In2YSi2 (indium yttrium silicide) (I4/mmm, tetragonal) / DFT-PBEsol / near-Fermi-level density of states (DOS, window half-width ≈ 0.2 eV) 0.539 states/eV per atom / orientationally averaged unscreened plasma frequency 6.950 eV / basal-plane Drude plasma energy ħω_p 5.664 eV / Drude plasma frequency for light polarized along c 8.985 eV / orientation-averaged ρλ product 9.423 10⁻¹⁶ Ω m² / resistivity–mean free path product in the basal plane 13.64 10⁻¹⁶ Ω m²
CaPb4S5 (calcium lead sulfide) (Immm, orthorhombic) / DFT-r2SCAN / hole effective mass (harmonic mean over directions) 0.231 mₑ
YNi2Zn (R-3m) / SevenNet-l3i5 (machine-learned potential) / single-crystal elastic constant C44 25.18 GPa / Poisson's ratio (Hill) 0.349 / longitudinal sound speed in the polycrystalline material 4.675 km/s / isotropic aggregate VS 2.250 km/s / Debye temperature from elastic constants 293.3 K
Ag1 Ge1 Se4 Tl1 (I-4, tetragonal) / DFT-r2SCAN (remark: doubtful) / total (electronic + ionic) dielectric constant 14
Sc2HfCu intermetallic (P4/mmm, tetragonal) / DFT-r2SCAN / resistivity–mean free path product in the basal plane 9.743 10⁻¹⁶ Ω m² / ρ0λ along c 18.61 10⁻¹⁶ Ω m²
O7 Si2 Ta1 Zr1 (C2, monoclinic) / CHGNet 0.3.0 (machine-learned potential) / atomic volume 12 Å³/atom
Ta2AlCo5 intermetallic (C222, orthorhombic), +2.4% uniaxial strain along [100] / DFT (LDA) / near-Fermi-level density of states (DOS, window half-width ≈ 0.2 eV) 1.029 states/eV per atom / spin polarization around the Fermi energy -23.63 % / largest local magnetic moment (spin contribution) 0.844 μ_B
Ga2 In2 Se1 Te5 (Cm, monoclinic) / PET-OMat-S+D3(BJ) (machine-learned potential) / modulus of rigidity (Hill average) 11.03 GPa / Hill-averaged Young's modulus 29.33 GPa / Poisson's ratio (Hill) 0.330
SrMg2Ti2O7 (Imm2), at 8 GPa / rigid-ion Morse (force field) (remark: doubtful) / atomic volume 11 Å³/atom
ZrRh2Ga intermetallic (Immm, orthorhombic) / DFT-PBEsol / near-Fermi-level density of states (DOS, window half-width ≈ 0.4 eV) 0.314 states/eV per atom / highest Γ-point phonon frequency of the simulation cell 226.4 cm-1
MgLu3O (Pm-3m) / DFT-PBEsol (remark: without LO-TO splitting) / ω_max(Γ) 377 cm-1
CsCl-type RuAl, -1.5% uniaxial strain along [111] / DFT-PBEsol / atomic volume 13 Å³/atom; vs experiment: unstrained RuAl (Pm-3m): volume = 13.39 Å³/atom (diffraction)
Ca3ZnO (calcium zinc oxide) (Pm-3m, cubic) / r²SCAN-L / near-Fermi-level density of states (DOS, window half-width ≈ 0.2 eV) 0.593 states/eV per atom
Pb2ZnO3 (lead zinc oxide) (Immm, orthorhombic) / BEEF-vdW / softest optical mode frequency at q = 0 (negative if unstable) -120.3 cm-1
CoNiAl5 intermetallic (Cm, monoclinic) / DFT-PBEsol (remark: without LO-TO splitting) / ω_max(Γ) 419 cm-1
Zr5C (zirconium carbide) (R-3m, rhombohedral) / SG4 / atomic volume 20 Å³/atom
Ca1 Li2 S1 Si1 Te3 (Cm, monoclinic) / DD-PBE0 / calculated minimum direct band gap 1.937 eV
SrMg6Al2 intermetallic (P4/mmm, tetragonal) / DFT-PBEsol / calculated bandgap energy 0.0 eV
Cs2AgBiCl6 double perovskite (Fm-3m), -0.8% biaxial strain in the (001) plane / mBEEF / atomic volume 33 Å³/atom; vs experiment: unstrained Cs2AgBiCl6 (Fm-3m): volume = 31.43 Å³/atom (293 K, diffraction)
Al3 As4 B3 Sb2 (P3m1, trigonal), +0.75% biaxial strain in the (0001) plane / SevenNet-l3i5+D3(BJ) (machine-learned potential) / E_strain 0.783 meV/atom / direction-averaged in-plane stress σip (positive for tension) 0.869 GPa
Sc2Ni5RhB4 (scandium nickel rhodium boride) (Cmmm, orthorhombic) / optB88-vdW / formation energy from the elements -0.5 eV/atom
Mo2 S6 Se2 V1 W1 (P1, triclinic) / GFN1-xTB (tight binding) (remark: doubtful: it relaxed to a cell whose proportions differ from the given one's by over 8%) / atomic volume 17 Å³/atom
Mg3PtGa3Ge2 (magnesium platinum gallium germanide) (P-62m, hexagonal) / DFT-PBEsol / electrical resistivity at 300 K 13 μΩ·cm
La4N2S3 (C2/c) / r²SCAN+D3(BJ)-ATM / mean high-frequency relative permittivity 6.323 / direction-averaged n(0) 2.515